{"compound": "indium gallium antimonide In3Ga2Sb5", "space_group": "C2, monoclinic", "system": "(100) facet, 20.1 Å thin film", "method": "PBEsol", "valence band maximum below the vacuum level [eV]": 4.63}
{"compound": "B2 ScAg", "space_group": "Pm-3m", "method": "r2SCAN", "remark": "doubtful: it includes the strain energy of another functional's geometry", "ΔE_f [eV/atom]": -0.29, "expt.": "formation enthalpy -52.5 kJ/mol, or -0.272 eV/atom"}